Crystal & Space group & System & Functional & Remark & Result & measured \\
\hline
ordered NaMg0.5Cd0.5 & P63/mmc & +3% [1-100] uniaxial strain & LDA & without LO-TO splitting & highest optical phonon frequency at Γ 202 cm⁻¹ & - \\
half-Heusler SnPtTh & - & - & SCAN & - & electron band mass 0.07 m_e & - \\
Pb3Cl5Br & Cmc21 & at 4.5 GPa & LDA & doubtful & electron band mass 0.50 m_e & - \\
Ga5Sb4As & R3m & - & PET-OMat-S (machine-learned potential) & - & bulk modulus B 46 GPa & - \\
ordered Ta0.5Nb0.5C & P-6m2 & - & PBEsol & - & average volume per atom 13 Å³/atom & - \\
Pb2Ag2CTe & P-6m2 & - & r2SCAN+rVV10 & - & N(E) within ~0.2 eV of EF 0.235 states/eV per atom & - \\
Mg2HgIn2Pb & Pm & -1% biaxial strain in the (010) plane & PBEsol & - & average volume per atom 24 Å³/atom & - \\
SnInNa2 & P63/mmc & - & PBE+D3(BJ) & - & N(E) within ~0.2 eV of EF 0.488 states/eV per atom; C11 15.10 GPa; C12 52.20 GPa; C13 7.75 GPa; C33 43.30 GPa; C44 8.99 GPa & - \\
ordered Ga0.25In0.25Al0.5N & P4/mmm & - & LDA & doubtful: it includes the strain energy of another functional's geometry & formation energy -0.7 eV per atom & - \\
FeCrCN & P3m1 & -0.8% equibiaxial strain in (0001) & PBE & - & average volume per atom 10 Å³/atom & - \\
Ti3Lu4O12 & R-3 & at 8 GPa & rev-vdW-DF2 & - & average volume per atom 11 Å³/atom & - \\
Ge2BiSbTe5 & Cm & - & AM05 & doubtful: it includes the strain energy of another functional's geometry & formation energy -0.1 eV per atom & - \\
Cr4S3OBr4 & - & freestanding sheet, +1% in-plane biaxial strain & PBEsol & - & computed E_gap 0.3 eV & - \\
rutile magnesium fluoride & P42/mnm & +3% equibiaxial strain in (001) & PET-MAD-S 1.6 (machine-learned potential) & - & E_strained − E_unstrained 11.46 meV atom⁻¹; mean in-plane stress σ∥ (positive = tensile) 5.377 GPa & - \\
K2SnF6 & P-3m1 & - & CHGNet 0.3.0 (machine-learned potential) & - & average volume per atom 17 Å³/atom & - \\
SnSi2C3 & P3m1 & -2% biaxial strain in the (0001) plane & GW (G0W0@PBE) & - & computed direct band gap 2.566 eV & - \\
B2 NiAl & Pm-3m & at 5 GPa & LDA & - & N(E) within ~0.2 eV of EF 0.385 states/eV per atom; average band velocity magnitude at EF 7.726 10⁵ m/s & - \\
PtSi2C2Sn & Imm2 & +2% [100] uniaxial strain & PBE & - & a-axis lattice constant 3.136 Å; b-axis length 3.221 Å; length of lattice vector c 17.29 Å; ρ 7.491 g cm⁻³; mean nearest-neighbour distance 2.021 Å; shortest Pt nearest-neighbour distance 2.390 Å & - \\
Pt3VSe8 & P-3m1 & - & PBE+D3(BJ) & - & total magnetic moment per atom 0.1 μB per atom & - \\
Cr2MnO5 & Cmcm & - & PBE+U & - & average volume per atom 11 Å³/atom & - \\
Ga2AsBi & P3m1 & - & PBEsol & without LO-TO splitting & highest optical phonon frequency at Γ 245 cm⁻¹ & - \\
Cd6SeS2Te3 & P31m & - & PBE & - & formation energy -0.5 eV per atom & - \\
BaBrI & P3m1 & - & PBE0@PBE & - & computed E_gap 5.7 eV & BaBrI (Pnma): optical gap = 5.35 eV (exciton peak in VUV luminescence excitation spectrum) \\
Ga3Mo2Hf3 & P63/mcm & - & PET-OMat-S (machine-learned potential) & without LO-TO splitting & highest optical phonon frequency at Γ 257 cm⁻¹ & - \\
AlGa4InN6 & Cm & - & PBE & without LO-TO splitting & highest optical phonon frequency at Γ 667 cm⁻¹ & - \\
Ru3Hf & Pm-3m & - & r2SCAN & - & N(E) within ~0.2 eV of EF 1.044 states/eV per atom; average band velocity magnitude at EF 4.896 10⁵ m/s; spin polarization near EF -2.50 %; max. atomic spin moment ms 0.083 μB & - \\
GaTlZnO4 & R3m & at 3 GPa & PBEsol & - & average volume per atom 12 Å³/atom & - \\
ordered Mg0.5Zn0.5Se & P3m1 & - & PET-OMat-S (machine-learned potential) & without LO-TO splitting & highest optical phonon frequency at Γ 280 cm⁻¹ & - \\
rock-salt barium selenide & Fm-3m & at 1 GPa & PBE & - & average volume per atom 36 Å³/atom & BaSe (Fm-3m) at ambient pressure: volume = 35.94 Å³/atom (diffraction) \\
clausthalite (lead(II) selenide) & - & +0.8% equibiaxial strain in (001) & PET-OMat-S (machine-learned potential) & without LO-TO splitting & highest optical phonon frequency at Γ 27 cm⁻¹ & unstrained PbSe (Fm-3m): zone-centre TO phonon = 5.4 meV (far-infrared reflection) \\
α-SnSe & Pnma & -1.6% biaxial strain in the (100) plane & PBE0@PBE & - & computed E_gap 1.4 eV & unstrained SnSe (B29, Pnma): band gap = 0.88 eV \\
Sn2Si4CGe5 & P1 & +4.5% shear deformation between [001] and [010] & GFN1-xTB (tight binding) & - & E_strained − E_unstrained 4.956 meV atom⁻¹; stress in shear 1.600 GPa & - \\